Calculated properties

| Formula | Symmetry | Case | experiment | Functional | V/N [Å3/atom] |
|---|---|---|---|---|---|
| niobium technetium oxide (NbTcO$_{6}$) | R3 | - | - | r2SCAN+rVV10 | 12.8 |
| ThAu2Hg | Pmmn | - | - | r²SCAN | 22.5 |
| lithium indium gallium sulfide (Li$_{2}$InGaS$_{4}$) | P2$_{1}$ | - | - | r²SCAN | 21.4 |
| neodymium platinum germanide (NdPt$_{2}$Ge$_{2}$) | P4/nmm | - | - | r²SCAN | 19.0 |
| LaAcTh4 | P-3m1 | - | - | r2SCAN+rVV10 | 33.7 |
| PrCuAl$_{3}$ intermetallic | I4mm | - | - | r²SCAN | 19.1 |
| cubic perovskite NaMoO$_{3}$ | - | - | - | r2SCAN+U | 11.7 |
| zirconium iridium silicide (ZrIr$_{2}$Si$_{2}$) | Pbcm | - | - | r²SCAN | 15.1 |
| Li2ZnCl4 | I4/mmm | - | Li2ZnCl4 (Fd-3m): volume = 19.77 Å³/atom (diffraction) | r²SCAN | 18.8 |
| LaZnGa intermetallic | P$\bar{6}$m2 | - | - | r²SCAN | 23.0 |
| HfNF | Pmmn | - | - | r2SCAN+D4 | 13.1 |
| BaScSi | P4/nmm | no spin | - | GGA-PBE | 29.2 |
| MnIBr | P222$_{1}$ | - | - | r2SCAN+rVV10 | 34.5 |
| LaCo2As2 | I4/mmm | no spin | LaCo2As2 (I4/mmm): volume = 17.21 Å³/atom (298 K, diffraction) | r²SCAN | 17.4 |
| lanthanum copper germanide (LaCuGe) | P$\bar{6}$m2 | - | - | r²SCAN | 22.0 |
| La3Fe4Si4 | I4/mmm | - | - | r²SCAN | 19.1 |
| SrRu2Ge2 | I4/mmm | - | - | GGA-PBE | 19.6 |
| lithium barium silicide (LiBa$_{2}$Si$_{3}$) | P6/mmm | - | - | GGA-PBE | 27.0 |
| nickel bismuth arsenide (Ni$_{13}$Bi$_{3}$As$_{12}$) | R$\bar{3}$m | - | - | r²SCAN | 15.8 |
| sodium copper selenide (NaCu$_{2}$Se$_{2}$) | I4/mmm | - | - | GGA-PBE | 20.0 |
| LiSO$_{3}$Cl (lithium chlorosulfonate) | C2/m | - | - | r2SCAN+rVV10 | 16.0 |
| TlCdI$_{3}$ (thallium cadmium triiodide) | Pnma | - | - | r2SCAN+rVV10 | 36.0 |
| wadsleyite (magnesium orthosilicate) | Imma | - | volume = 9.61 Å³/atom (diffraction) | r²SCAN | 9.6 |
| CuV2O6 | P-1 | - | - | r2SCAN+U | 12.3 |
| ZrCu$_{2}$Zn intermetallic | Fm$\bar{3}$m | - | volume = 14.75 Å³/atom (diffraction) | r²SCAN | 14.6 |
| D022-scandium trialuminide | - | no spin | - | r²SCAN | 17.6 |
| lithium chromium sulfide (LiCrS$_{2}$) | P$\bar{3}$m1 | - | volume = 15.57 Å³/atom (diffraction) | r2SCAN+rVV10 | 15.5 |
| ScMg$_{2}$ intermetallic | P4/nmm | - | - | r²SCAN | 23.2 |
| LaMgPt intermetallic | P$\bar{6}$2m | - | - | r²SCAN | 23.5 |
| WIr$_{2}$ intermetallic | C2/m | - | - | r²SCAN | 14.6 |
| lead yttrium bismuth oxide (PbYBiO$_{6}$) | P312 | - | - | r²SCAN | 14.3 |
| CsOH (cesium hydroxide) | Pnma | - | - | PBE0 | 21.0 |